{"compound": "hexagonal BiNa3", "space_group": "P63/mmc", "system": "(0001)-oriented surface, 4.8 Å thick layer", "observed": "BiNa3 (P63/mmc): band gap = 0.3 eV (film, 2 layers, 5 K, scanning tunnelling spectroscopy)", "method": "LDA", "calculated direct gap E_g,dir [eV]": 0.229}
{"compound": "tetragonal Hg2MgSeTe2", "space_group": "I-4m2", "system": "(100)-oriented surface, 4.6 Å thick layer", "method": "PBE", "avg. NN distance r_NN [Å]": 2.704, "slab thickness between the outermost nuclei [Å]": 3.247, "minimum distance between any two atoms [Å]": 2.627}
{"compound": "tetragonal BaO6SnSrZr", "space_group": "I-4", "method": "rigid-ion Morse (force field)", "remark": "doubtful", "volume per atom [Å^3/atom]": 14}
{"compound": "monoclinic AuCrO2", "space_group": "C2/m", "system": "Cr_Au[0], supercell of 32 atoms", "method": "HSE06", "calculated largest gap near E_F [eV]": 0.822, "calculated HOMO-LUMO energy gap ΔE_HL [eV]": 0.822, "net spin magnetisation per cell [μB]": 5, "maximum local spin moment [μB]": 3.140}
{"compound": "orthorhombic CGe4Si3Sn2", "space_group": "Imm2", "system": "Bi_Ge (site 1 of 4), x_Bi = 25%", "method": "AM05", "density of states within about 0.4 eV of the Fermi energy [states/eV per atom]": 0.182}
{"compound": "orthorhombic GaInN4Sc2", "space_group": "Cmmm", "method": "PET-OMAD-S+D3(BJ) (machine-learned potential)", "volume per atom [Å^3/atom]": 11}
{"compound": "monoclinic NiPdSi2", "space_group": "P21/m", "method": "SevenNet-l3i5 (machine-learned potential)", "Voigt–Reuss–Hill shear modulus [GPa]": 33.73, "VRH Young's modulus [GPa]": 94.41}
{"compound": "tetragonal Na4S4Sn", "space_group": "P-421c", "system": "(001)-oriented surface, 14.0 Å thick layer", "observed": "bulk Na4S4Sn (tetragonal, second modification): band gap = 3.25 eV", "method": "PBE", "calculated energy band gap [eV]": 2.0}
{"compound": "monoclinic Hf2O8TiV", "space_group": "Cm", "method": "SevenNet-0 (machine-learned potential)", "volume per atom [Å^3/atom]": 14}
{"compound": "orthorhombic HfNTi", "space_group": "Cmmm", "system": "(100)-oriented surface, 10.4 Å thick layer", "method": "SevenNet-l3i5 (machine-learned potential)", "surface energy [J m⁻²]": 1.5}
{"compound": "4H-S2Sn", "system": "sheet, 2L", "observed": "bulk S2Sn (4-layer polytype, P63mc): band gap = 2.22 eV (optical absorption)", "method": "HSE06@PBE", "calculated energy band gap [eV]": 2.2}
{"compound": "Al5PSbAs3", "space_group": "P1", "system": "neutral Al vacancy (next to 2 As and 2 Sb), 30-atom cell", "method": "PBEsol", "remark": "doubtful", "net spin magnetisation per cell [μB]": 0.082, "maximum local spin moment [μB]": 0.010}
{"compound": "L12 Ag3Mg", "system": "(111)-oriented surface, 4.7 Å thick layer", "method": "r2SCAN+D4", "density of states within about 0.2 eV of the Fermi energy [states/eV per atom]": 0.334}
{"compound": "tetragonal CoNPd3", "space_group": "P4/mmm", "method": "PBE", "remark": "doubtful: the cell and its end members may not have kept one structure", "mixing energy relative to Co4N and Pd4N in the Pm-3m structure [meV per atom]": -14.31}
{"compound": "beta-N4Si3", "system": "(0001)-oriented surface, 7.3 Å thick layer", "observed": "N4Si3 (amorphous): electron affinity = 2.1 eV", "method": "PBEsol", "electron affinity χ [eV]": 3.9}
{"compound": "MnP-type CrP", "space_group": "Pnma", "system": "(001) surface, 8.8 Å film", "method": "LDA", "remark": "doubtful: it includes the strain energy of another functional's geometry", "surface energy [J m⁻²]": 2.9}
{"compound": "monoclinic HfS3SeZr", "space_group": "Pm", "method": "PBE+D3(BJ)", "remark": "doubtful", "electron band mass [m_0]": 0.54}
{"compound": "rhombohedral InPbTe2", "space_group": "R-3m", "system": "Sb_In, substitution level 1/7", "method": "SevenNet-l3i5 (machine-learned potential)", "substitution energy E_sub [eV]": 0.5}
{"compound": "Heusler Cu2InLu", "space_group": "Fm-3m", "system": "(110)-oriented surface, 6.8 Å thick layer", "method": "PBE+D3(BJ)", "workfunction [eV]": 3.8}
{"compound": "tetragonal ordered Hf0.5Ti0.5N", "space_group": "P4/mmm", "system": "(110)-oriented surface, 8.8 Å thick layer", "method": "PBE", "workfunction [eV]": 2.3}
{"compound": "tetragonal MoTaW", "space_group": "I4mm", "system": "(110)-oriented surface, 6.7 Å thick layer", "method": "PBEsol", "surface energy [J m⁻²]": 3.4}
{"compound": "fct FePt", "observed": "net moment = 1.7 μB/atom", "method": "PBEsol", "total magnetic moment per atom [μB/atom]": 1.6}
{"compound": "wurtzite AlAs", "system": "(10-10)-oriented surface, 10.4 Å thick layer", "observed": "AlAs (F-43m): electron affinity = 3.5 eV (approximate value)", "method": "AM05", "electron affinity χ [eV]": 3.6}
{"compound": "CdZnS2", "space_group": "P-4m2", "system": "neutral Cd-on-Zn antisite, 32-atom cell, from the pure elements", "method": "PBE+D3", "remark": "doubtful: it includes the strain energy of another functional's geometry", "E_f [eV]": 0.4}